Computed values

Re4 Si7 (space group P$\bar{4}$c2); DFT-HSE06; computed direct band gap 1.12 eV [experiment: ReSi1.75 (alloy, triclinic, P1): smallest direct gap = 0.36 eV (298 K, optical measurements)]
B24 C4 Mg1 Mn1 (space group Imm2); DFT-HSE06; computed direct band gap 2.64 eV
ordered Ga$_{0.5}$Al$_{0.5}$N (space group Pmn2$_1$); DFT-HSE06; computed direct band gap 4.12 eV
Ge1 Hg2 Te4 (space group I$\bar{4}$2m); DFT-HSE06; computed direct band gap 1.15 eV [experiment: Ge1 Hg2 Te4 (I-4): band gap = 0.4 eV (polycrystal, Goldsmid-Sharp estimate from the measured Seebeck maximum)]
K1 O6 Sc1 Ti2 (space group R$\bar{3}$); PBE0; computed direct band gap 6.05 eV; density 2.99 g cm⁻³; E$_{hull}$ (compound itself excluded from the hull) 35 meV atom⁻¹
K4Ga4Sn12Ge7 (space group P-43n); DFT-HSE06; computed direct band gap 1.15 eV
O6 Ra1 Rb1 W1 Y1 (space group F$\bar{4}$3m); DFT-HSE06; computed direct band gap 3.94 eV
CsLu4Ga3Hf2O15 (space group P3); r²SCANh; computed direct band gap 4.73 eV; density 7.18 g cm⁻³; E$_{hull}$ (compound itself excluded from the hull) 80 meV atom⁻¹
As6 Mg1 S1 Si3 Zn3 (space group R3); r²SCANh; computed direct band gap 2.53 eV; computed band gap including spin-orbit coupling 2.25 eV; density 4.30 g cm⁻³; E$_{hull}$ (compound itself excluded from the hull) 46 meV atom⁻¹
Cu3 S2 Se2 Ta1 (space group Cmm2); DFT-HSE06; computed direct band gap 3.14 eV
Cd1 Sb1 Te1 Y1 (space group P3m1); DFT-HSE06; computed direct band gap 1.81 eV; density 5.75 g cm⁻³; E$_{hull}$ (compound itself excluded from the hull) 44 meV atom⁻¹
Ga2 Hg1 P4 Si1 (space group Pmn2$_1$); DFT-HSE06; computed direct band gap 2.08 eV; computed band gap including spin-orbit coupling 2.06 eV; density 4.92 g cm⁻³; E$_{hull}$ (compound itself excluded from the hull) 6 meV atom⁻¹
Mn1 O3 Tc1 (space group Pnma); r²SCAN+U; computed direct band gap 0.90 eV; computed band gap including spin-orbit coupling 0.83 eV
Mg3Sb2 (space group C2/m); DFT-HSE06; computed direct band gap 1.39 eV
Hf1 La2 O5 (space group Pnma); DFT-HSE06; computed direct band gap 5.62 eV
Al1 C3 N1 Si3 (space group R3m); DFT-HSE06; computed direct band gap 3.35 eV; density 3.24 g cm⁻³; E$_{hull}$ (compound itself excluded from the hull) 34 meV atom⁻¹
Pt1 S1 Si1 (space group P2$_1$3); DFT-HSE06; computed direct band gap 2.23 eV
As2 H1 La2 P3 Si2 (space group P2$_1$); DFT-HSE06; computed direct band gap 1.04 eV
F3 Sn1 (space group C2/c); DFT-HSE06; computed direct band gap 4.99 eV; computed band gap including spin-orbit coupling 4.98 eV
Ga1 Li1 S1 Se1 Si2 (space group P$\bar{3}$m1); DFT-HSE06; computed direct band gap 1.55 eV; computed band gap including spin-orbit coupling 1.52 eV
O4 Sn1 Ti1 (space group I$\bar{4}$m2); DFT-HSE06; computed direct band gap 4.37 eV; computed band gap including spin-orbit coupling 4.01 eV; density 5.10 g cm⁻³; E$_{hull}$ (compound itself excluded from the hull) 74 meV atom⁻¹
La2 S5 Zr1 (space group Pnma); DFT-HSE06; computed direct band gap 1.86 eV
La(CO3)(NO3) (space group P-6m2); DFT-HSE06; computed direct band gap 4.27 eV
Nb12WO33 (space group C2); DFT-HSE06; computed direct band gap 3.67 eV; density 4.80 g cm⁻³; E$_{hull}$ (compound itself excluded from the hull) -6 meV atom⁻¹
zinc blende GaN (space group F$\bar{4}$3m); DFT-HSE06; computed direct band gap 3.00 eV; computed band gap including spin-orbit coupling 3.00 eV [experiment: band gap = 3.28 eV (zinc blende, direct), band gap = 3.3 eV (zincblende, low temperature)]
Bi2 Cs2 In1 Na1 (space group Ibam); DFT-HSE06; computed direct band gap 0.88 eV
LiB6C (space group Amm2); DFT-HSE06; computed direct band gap 2.45 eV; density 2.31 g cm⁻³; E$_{hull}$ (compound itself excluded from the hull) 76 meV atom⁻¹
Tl2In4GeSe8 (space group P4); r²SCAN+rVV10; computed direct band gap 1.59 eV
Hf1 S3 Sn1 (space group Pnma); HSE06+D3; computed direct band gap 1.41 eV; computed band gap including spin-orbit coupling 1.41 eV; density 5.82 g cm⁻³; E$_{hull}$ (compound itself excluded from the hull) -6 meV atom⁻¹ [experiment: density = 5.578 g/cm³ (orthorhombic, calculated from X-ray cell)]
CsMg6Al5Te14 (space group P1); DFT-HSE06; computed direct band gap 3.01 eV
F4 Gd4 La1 O8 Te2 Y3 (space group Amm2); DFT-HSE06; computed direct band gap 2.55 eV
ordered Cd$_{0.5}$Zn$_{0.5}$P$_2$ (space group Pc); HSEsol; computed direct band gap 2.10 eV; density 3.92 g cm⁻³